## SiGeC14 (space group Imm2), +1.5% biaxial strain in the (100) plane, other dimensions held
HSE06@PBE results
theoretical smallest direct gap: 2.260 eV

## SnGe₂ (space group No. 156)
r2SCAN results
enthalpy of formation: 0.08 eV per atom

## ordered Si₀.₂₅Ge₁.₇₅Mo (space group No. 6), +4.5% isotropic strain within the (001) plane
r2SCAN results
atomic volume: 16.6 Å³ per atom

## Sc₅Sn₃ (space group No. 193), constrained to the Ti₅Sn₃ lattice
MS2 results
density of states within about 0.4 eV of the Fermi energy: 0.673 states/eV per atom

## Ba₂TiNbO₆ (space group No. 123)
PET-OMat-S (machine-learned potential) results
atomic volume: 13.8 Å³ per atom

## ZrSi3O8 (space group R3m)
LAK results
theoretical energy band gap: 4.55 eV

## ScSbSe₃, two-dimensional structure
r2SCAN results
remark: doubtful
ionisation energy: 5.24 eV

## ZnCNi3 (space group Pm-3m)
MACE-MPA-0 (machine-learned potential) results
atomic volume: 10.6 Å³ per atom

## Co₃Sn₂S₂ (space group No. 166)
r2SCAN results
theoretical energy band gap: 0.00 eV
experiment: band gap = 0 eV (a metal, no gap)

## PbZnTe2 (space group R-3m)
r2SCAN results
density of states within about 0.2 eV of the Fermi energy: 0.102 states/eV per atom

## ordered Sn₀.₅Ge₀.₁Si₀.₄ (space group No. 160), +2% isotropic strain within the (11-20) plane
GFN1-xTB (tight binding) results
atomic volume: 28.2 Å³ per atom

## Cs₂YAgF₆ (space group No. 225), +3% isotropic strain within the (110) plane
r2SCAN results
E(ε) − E(0): 5.638 meV/atom
average of the two in-plane principal stresses (tension taken as positive): 1.487 GPa